{"compound": "ZnNbTi2", "space_group": "Fm-3m, no. 225", "method": "WC+SOC", "average DOS within approximately ±0.2 eV of the Fermi level [states/eV per atom]": 1.046, "average electron speed at the Fermi level [10⁵ m/s]": 2.779}
{"compound": "Bi3GaHf2", "space_group": "P-4m2, no. 115", "system": "-4.5% biaxial strain in the (001) plane", "method": "MS-B86bl", "average DOS within approximately ±0.2 eV of the Fermi level [states/eV per atom]": 0.376, "strain-induced change in total energy [meV/atom]": 60.70, "direction-averaged in-plane stress σip (positive for tension) [GPa]": -9.940}
{"compound": "Ga4In2AuAgLa2", "space_group": "C2, no. 5", "system": "-1.6% biaxial strain in the (001) plane", "method": "HSEsol+SOC", "average DOS within approximately ±0.2 eV of the Fermi level [states/eV per atom]": 0.254}
{"compound": "GdPdZn2Al", "space_group": "Imm2", "method": "HSE06", "average DOS within approximately ±0.2 eV of the Fermi level [states/eV per atom]": 0.457, "spin polarization near EF [%]": 0.62, "Hill-averaged shear modulus GH [GPa]": 23.97, "Young's modulus (Voigt–Reuss–Hill average) [GPa]": 65.80, "largest local spin magnetic moment μ_spin [μB]": 7.188, "Poisson's ratio (Hill)": 0.373}
{"compound": "ZnIrCo2", "space_group": "P4/mmm, no. 123", "method": "BEEF-vdW", "average DOS within approximately ±0.2 eV of the Fermi level [states/eV per atom]": 1.544, "average electron speed at the Fermi level [10⁵ m/s]": 2.142, "spin polarization near EF [%]": -71.67, "largest local spin magnetic moment μ_spin [μB]": 1.791}
{"compound": "ZnCuPtSr", "space_group": "R3m, no. 160", "system": "+0.8% uniaxial strain along [1-100]", "method": "PBEsol", "average DOS within approximately ±0.2 eV of the Fermi level [states/eV per atom]": 0.389, "average electron speed at the Fermi level [10⁵ m/s]": 6.150, "strain-induced change in total energy [meV/atom]": 0.467, "uniaxial stress (+ tensile, − compressive) [GPa]": 0.855}
{"compound": "BaWP3", "space_group": "C2/m", "method": "TASK", "average DOS within approximately ±0.2 eV of the Fermi level [states/eV per atom]": 0.283}
{"compound": "SnInCu", "space_group": "P4/nmm, no. 129", "method": "r²SCAN", "average DOS within approximately ±0.2 eV of the Fermi level [states/eV per atom]": 0.384, "free-carrier plasma energy averaged over all directions [eV]": 7.253, "ab-plane unscreened plasma frequency [eV]": 7.388, "free-carrier plasma energy in the c direction [eV]": 6.974, "(ρλ)_avg over directions [10⁻¹⁶ Ω m²]": 10.64, "resistivity–mean free path product in the basal plane [10⁻¹⁶ Ω m²]": 10.28}
{"compound": "Li (lithium metal)", "space_group": "Im-3m, no. 229", "system": "-2.4% uniaxial strain along [001]", "method": "PBEsol", "average DOS within approximately ±0.2 eV of the Fermi level [states/eV per atom]": 0.483, "average electron speed at the Fermi level [10⁵ m/s]": 8.341, "free-carrier plasma energy averaged over all directions [eV]": 6.712, "ab-plane unscreened plasma frequency [eV]": 6.697, "free-carrier plasma energy in the c direction [eV]": 6.743, "(ρλ)_avg over directions [10⁻¹⁶ Ω m²]": 9.416, "observed": "unstrained Li (Im-3m): plasma energy = 6.4 eV (Drude fit to optical data), plasma energy = 6.4 eV (by fitting optical data)"}
{"compound": "GaMnGe", "space_group": "P4/nmm, no. 129", "system": "-1.2% biaxial strain in the (100) plane", "method": "r²SCAN", "average DOS within approximately ±0.2 eV of the Fermi level [states/eV per atom]": 0.509, "spin polarization near EF [%]": -21.48, "largest local spin magnetic moment μ_spin [μB]": 3.207, "strain-induced change in total energy [meV/atom]": 2.080, "direction-averaged in-plane stress σip (positive for tension) [GPa]": -1.887, "observed": "unstrained GaMnGe (Cu2Sb type, P4/nmm): ordered moment = 1.66 μB (for Mn, M(I) site)"}
{"compound": "Mo2WTaC4", "space_group": "P2/m, no. 10", "method": "HISS+SOC", "average DOS within approximately ±0.2 eV of the Fermi level [states/eV per atom]": 0.398}
{"compound": "Zr2V3Cr", "space_group": "R-3m", "method": "HSE06", "average DOS within approximately ±0.2 eV of the Fermi level [states/eV per atom]": 0.609}
{"compound": "Zr3TaC2N2", "space_group": "P-6m2, no. 187", "system": "on the lattice of TaNb3C2N2", "method": "r²SCAN", "average DOS within approximately ±0.2 eV of the Fermi level [states/eV per atom]": 0.341}
{"compound": "Rh2TaB4", "space_group": "Immm, no. 71", "method": "LDA", "average DOS within approximately ±0.2 eV of the Fermi level [states/eV per atom]": 0.219}
{"compound": "Ti2LaSi4", "space_group": "I4/mmm, no. 139", "method": "HISS", "average DOS within approximately ±0.2 eV of the Fermi level [states/eV per atom]": 0.294}
{"compound": "Ta3Ge4Si2", "space_group": "C222, no. 21", "method": "PBEsol", "average DOS within approximately ±0.2 eV of the Fermi level [states/eV per atom]": 0.355, "Hill-averaged shear modulus GH [GPa]": 127.3, "Young's modulus (Voigt–Reuss–Hill average) [GPa]": 307.6, "Poisson's ratio (Hill)": 0.208, "polycrystalline longitudinal sound velocity [km/s]": 5.675, "vt (polycrystal) [km/s]": 3.445}
{"compound": "Ag5H4F", "space_group": "C2/m, no. 12", "method": "BEEF-vdW", "average DOS within approximately ±0.2 eV of the Fermi level [states/eV per atom]": 0.092}
{"compound": "HfYSb", "space_group": "P4/nmm, no. 129", "method": "vdW-DF3-opt1", "average DOS within approximately ±0.2 eV of the Fermi level [states/eV per atom]": 0.815}
{"compound": "GaAl5", "space_group": "Cmmm, no. 65", "method": "MS2", "average DOS within approximately ±0.2 eV of the Fermi level [states/eV per atom]": 0.406}
{"compound": "CuAgNiCo", "space_group": "Pmm2, no. 25", "method": "optB88-vdW", "average DOS within approximately ±0.2 eV of the Fermi level [states/eV per atom]": 1.073, "average electron speed at the Fermi level [10⁵ m/s]": 2.534, "spin polarization near EF [%]": -63.25, "largest local spin magnetic moment μ_spin [μB]": 1.656}
{"compound": "ZrHf3N3", "space_group": "R3m, no. 160", "method": "HSEsol", "average DOS within approximately ±0.2 eV of the Fermi level [states/eV per atom]": 0.449}
{"compound": "MoSiC2", "space_group": "P3m1, no. 156", "method": "r²SCAN", "average DOS within approximately ±0.2 eV of the Fermi level [states/eV per atom]": 0.414}
{"compound": "PtCd2BaSi", "space_group": "I4mm, no. 107", "method": "r²SCAN-L", "average DOS within approximately ±0.2 eV of the Fermi level [states/eV per atom]": 0.429}
{"compound": "BaSbAs", "space_group": "P3m1, no. 156", "method": "optB88-vdW", "average DOS within approximately ±0.2 eV of the Fermi level [states/eV per atom]": 0.192}